Simulation summary

* Ag5Si in Amm2, #38, +3% uniaxial strain along [100]: r2SCAN meta-GGA calculated energy gap 0.00 eV
* Sr4Ni3Sb in Pmm2, #25: GGA-PBEsol enthalpy of formation -0.23 eV/atom
* PbFCl-type lanthanum fluoride sulfide: LDA (VWN) calculated minimum direct energy gap 1.252 eV; vs experiment: band gap 2.71 eV (powder, diffuse reflectance)
* Mg7SnO8 in R-3m: LMBJ (remark: doubtful: the gap is so narrow that the bands may be inverted) average electron effective mass 0.50 m_0
* HfZrTi2Se8, two-dimensional structure, +1% uniaxial strain in its plane, at right angles to a shortest lattice vector: MS2 ionization potential (IP) 5.54 eV
* KLaSn2O6 in P4/mmm, #123: GGA-PBEsol (remark: without LO-TO splitting) maximum zone-center phonon frequency (no LO-TO splitting) 732 1/cm
* Co5Ni6Al in Immm: MACE-MPA-0 (machine-learned potential) compression modulus 199 GPa
* Sr2TeSeV4O16 in C2/m, +1.5% uniaxial strain along [100]: r2SCAN meta-GGA average volume per atom 15.3 Å^3/atom
* BaNb5O8 in P4/m, #83, +1.5% biaxial strain in the (001) plane, other dimensions held: r2SCAN meta-GGA D(E) averaged from about 0.4 eV below to about 0.4 eV above E_F 0.170 states/eV per atom, E_strain 7.542 meV atom⁻¹, average in-plane stress (σ_xx + σ_yy)/2 (tensile > 0) 5.881 GPa
* cobalt niobate in P42/mnm, #136: r2SCAN meta-GGA average volume per atom 11.4 Å^3/atom; vs experiment: CoNb2O6 (Pbcn): volume 11.32 Å³/atom (diffraction)
* Ru3WGe4 in R3, #146: GGA-PBEsol average volume per atom 14.4 Å^3/atom
* Co2Ni3 in I4/mmm, #139, on the lattice of Rh2Ni3: revTPSS D(E) averaged from about 0.2 eV below to about 0.2 eV above E_F 1.112 states/eV per atom, spin polarization near the Fermi level -72.15 %, max. atomic spin moment m_s 1.852 μ_B